Calculated properties

ZrIr3B (Pm-3m, cubic) / r²SCAN / hyperbolic window width ΔE: 0.00 eV / chroma: 11 / CIE 1976 lightness (L*): 71 / CIELAB a*: 1 / color coordinate b*: -11 / integrated solar absorptance A_sol of an optically flat surface: 49 %
Na2LiTl2 (I4/mmm, tetragonal) / PBEsol / electrical resistivity due to phonon scattering at 300 K along the least resistive direction: 15.32 micro-ohm cm / electrical resistivity anisotropy ratio (max/min): 1.39 / phonon contribution to the electrical resistivity at 77 K (Ziman formula): 3.93 micro-ohm cm / phonon-limited temperature coefficient of resistivity α (300 K): 0.34 % per K / electron momentum relaxation time at 300 K (Drude model): 6.1 fs / plasma frequency (PBEsol): 6.88 eV
LaRu3B2 (P6/mmm) / isotropic Eliashberg theory in PBEsol / Tc (isotropic Migdal–Eliashberg): 2.7 K
Cu2FeGaTe4 (I-4, tetragonal) / HSE06 / calculated VBM–CBM gap: 0.61 eV
Na2CdSiSe4 (I-42m) / r2SCAN+rVV10 / average volume per atom: 23.4 Å^3/atom
LiCaSb (Pnma, orthorhombic) / optB86b-vdW / heat of formation: -1.00 eV/atom
Y3In3SnTe7 (R3, rhombohedral) / r²SCAN / average volume per atom: 33.7 Å^3/atom
NiPdZn2 (P4/mmm, tetragonal) / r²SCAN / density: 9.57 g/cm^3 / energy above the convex hull of competing phases: 37 meV atom⁻¹ / E_coh per atom: 3.31 eV/atom / total density of states (TDOS) at EF: 0.27 per eV per atom
In2ZrBr6 (R-3, rhombohedral) / r2SCAN+rVV10 with independent particles and HSE06's gap, at 589 nm / Δn at 589 nm (for hν < direct Eg): 0.155 / real part of the refractive index at 589 nm (provided the direct gap exceeds the photon energy): 2.41
copper(II) selenide (Pa-3, cubic) / r2SCAN+rVV10 / average volume per atom: 18.2 Å^3/atom; vs observed: CuSe (P63/mmc): volume 19.31 Å³/atom (diffraction)
SrSb3 (Fm-3m, cubic), wavelength: 532, thickness: 10 / PBEsol / chroma: 7 / integrated solar absorptance A_sol of an optically flat surface: 28 % / visible light transmittance of a film 10 nm thick: 10 % / hyperbolic window width ΔE: 0.00 eV / reflectance difference between polarizations at 532 nm: 0 points
YPd2Be3 (Amm2, orthorhombic) / r²SCAN / heat of formation: -0.50 eV/atom
LaTiTaO6 (Cm, monoclinic) / r2SCAN, of the electrons alone, at long wavelengths / linear birefringence: 0.142 / optical index n: 2.101
manganese germanium diphosphide chalcopyrite / HSE06 / calculated smallest direct gap: 2.32 eV
inverse spinel magnesium indium sulfide (Imma, orthorhombic) / r2SCAN+rVV10 / average volume per atom: 22.0 Å^3/atom; vs observed: MgIn2S4 (Fd-3m): volume 21.80 Å³/atom (diffraction)
ruthenium arsenide (Pnma, orthorhombic) / PBEsol / total magnetic moment per atom: 0.00 μB per atom
TcH (P63/mmc, hexagonal) / PBEsol with the coupling to phonons / electronic heat capacity coefficient γel: 2.21 mJ/(mol K²)
Ba2ZrTe4 (Pbam, orthorhombic) / r²SCAN / clamped-ion dielectric permittivity ε(∞): 8.32
BaZnSnS4 (I-4) / vdW-DF-cx / average volume per atom: 26.7 Å^3/atom; vs observed: BaZnSnS4 (Fdd2): volume 26.78 Å³/atom (diffraction)
LiMgPtP (F-43m, cubic) / r²SCAN / density: 7.52 g/cm^3 / E_coh per atom: 3.70 eV/atom / total density of states (TDOS) at EF: 0.097 per eV per atom
B2 LuZn (Pm-3m, cubic) / r²SCAN / electrical resistivity due to phonon scattering at 300 K in the direction of highest conductivity, calculated with r²SCAN: 19.95 micro-ohm cm / ρ_max/ρ_min over crystal directions in r2SCAN: 1 / Ziman resistivity ρe-ph at T = 77 K (r²SCAN): 3.72 micro-ohm cm / temperature coefficient of the phonon-limited resistivity at 300 K in r2SCAN: 0.35 % per K / electron momentum relaxation time at 300 K (Drude model): 9.0 fs / ħω_p (r²SCAN): 5.21 eV
lithium thioindate (P-4m2, tetragonal) / HSE06+D3 / calculated VBM–CBM gap: 3.09 eV; vs observed: LiInS2 (Pna21): band gap 3.56 eV (295 K, optical transmittance)
BaBiPo8 (R-3m, rhombohedral) / r2SCAN+rVV10 / calculated VBM–CBM gap: 0.00 eV
YBr4O(ClO2) (P-1, triclinic) / r2SCAN+rVV10 / calculated VBM–CBM gap: 2.00 eV
NbSBr2 (C2, monoclinic) / r2SCAN+D4 / heat of formation: -1.00 eV/atom
BaZnSb2 (P21/m, monoclinic) / r2SCAN+rVV10 / Q_LSP (−ε′/ε″) at 1550 nm: 0.00 / reflectance (1550 nm): 45 % / visible light transmittance of a film 10 nm thick: 38 % / reflectance difference between polarizations at 1550 nm: 35 points
Nb3GeC (Cmcm) / r²SCAN / avg. imaginary dielectric constant from band-to-band transitions (800–2500 nm): 40.9 / mean absorption cross section per unit volume of a small sphere in water at wavelengths from 700 to 1350 nm: 3.9 μm² per μm³ / mean absorption cross section per unit volume of a small sphere in water at wavelengths from 400 to 700 nm: 13.5 μm² per μm³
LiYCu2P2 (P-3m1, trigonal) / phonons alone in r2SCAN, at 300 K / electron mean free path λ at 300 K (r2SCAN): 26.4 nm
NbCoP2 (Pnma) / r²SCAN / total magnetic moment per atom: 0.00 μB per atom
half-Heusler NaMgP, carriers: holes / PBEsol, with HSE06's band energies / mobility of holes along the most favourable axis, computed using full matrix elements: 16 cm²/Vs / hole weighted mobility μw (mobility × DOS mass^(3/2)): 77 cm²/Vs / hole momentum relaxation time: 11 fs / thermopower magnitude at a hole density of 10¹⁸ cm⁻³ from the same model: 620 μV/K / relative contribution of acoustic phonons to the hole resistivity: 25 % / hole density-of-states effective mass (HSE06 bands): 2.85 mₑ
Rh2BiAs (Pmn21, orthorhombic) / PBEsol / heat of formation: -0.32 eV/atom
BaNiSn2 (Cmcm, orthorhombic) / r²SCAN / hyperbolic window width ΔE: 0.00 eV / chroma: 1 / CIE 1976 lightness (L*): 71 / CIELAB a*: 1 / color coordinate b*: -1 / lowest plasma energy ħω_p over all polarisations: 3.04 eV